CoCuAl2 (space group P4/mmm) / PET-OMat-S (machine-learned potential) / enthalpy of formation: -0.39 eV/atom
tetragonal K₂TiWN₄ (space group I4̄) / MACE-MPA-0 (machine-learned potential) / enthalpy of formation: -0.86 eV/atom
Ti2Ni2InBi (space group I-42d) / r2SCAN / enthalpy of formation: -0.38 eV/atom
rhombohedral CdIn₂HfO₆ (space group R3) / MACE-MPA-0 (machine-learned potential) / enthalpy of formation: -2.17 eV/atom
tetragonal SrTaNO₂ (space group I4cm) / PBEsol / enthalpy of formation: -2.47 eV/atom
Ir5LiAl4 (space group P4/mmm) / BEEF-vdW / enthalpy of formation: -0.82 eV/atom
Mg3Cu4Al (space group P4/mmm) / r2SCAN / enthalpy of formation: -0.11 eV/atom
tetragonal Co₂VSi₂ (space group I4/mmm) / PET-OMat-S (machine-learned potential) / enthalpy of formation: -0.35 eV/atom
triclinic Ru₃As₁₀P₂ (space group P1̄) / HSE06 / enthalpy of formation: -0.37 eV/atom
monoclinic CuBi₃O₆ (space group P2/m) / HSE06 / enthalpy of formation: -0.88 eV/atom
MgNi2Al (space group P63/mmc) / HSE06 / enthalpy of formation: -0.35 eV/atom
tetragonal Ga₂GeTe (space group I4̄2d) / LDA / enthalpy of formation: -0.16 eV/atom
PdZn2 (space group P-3m1) / revTPSS (remark: doubtful: it includes the strain energy of another functional's geometry) / enthalpy of formation: -0.28 eV/atom
orthorhombic Co₃Ga₂Ge (space group Cmmm) / r2SCAN / enthalpy of formation: -0.12 eV/atom
BaSrLa2F10 (space group C2) / SevenNet-l3i5 (machine-learned potential) / enthalpy of formation: -4.08 eV/atom
tetragonal AgGaSiSe₄ (space group I4̄) / LDA / enthalpy of formation: -0.41 eV/atom
GaAlNP (space group P3m1) / LDA (remark: doubtful: it includes the strain energy of another functional's geometry) / enthalpy of formation: -0.50 eV/atom
orthorhombic GaAlNAs (space group Pmn2₁) / PBEsol+D4 / enthalpy of formation: -0.35 eV/atom
monoclinic Ga₅N₄Sb (space group Cm) / PBEsol / enthalpy of formation: -0.20 eV/atom
hexagonal barium dibromide / r2SCAN+D3(BJ)-ATM / enthalpy of formation: -2.75 eV/atom [observed: BaBr2 (Pnma): formation enthalpy -757.2 kJ/mol (quoted from a thermochemical compilation)]
LaYInCd (space group F-43m) / rev-vdW-DF2 / enthalpy of formation: -0.45 eV/atom
orthorhombic YNi₃Zn₂ (space group Cmmm) / r2SCAN / enthalpy of formation: -0.39 eV/atom
hexagonal Au₃Zn (space group P6₃/mmc) / PBEsol / enthalpy of formation: -0.13 eV/atom
KLi2SbS4 (space group I-42m) / mBEEF / enthalpy of formation: -1.03 eV/atom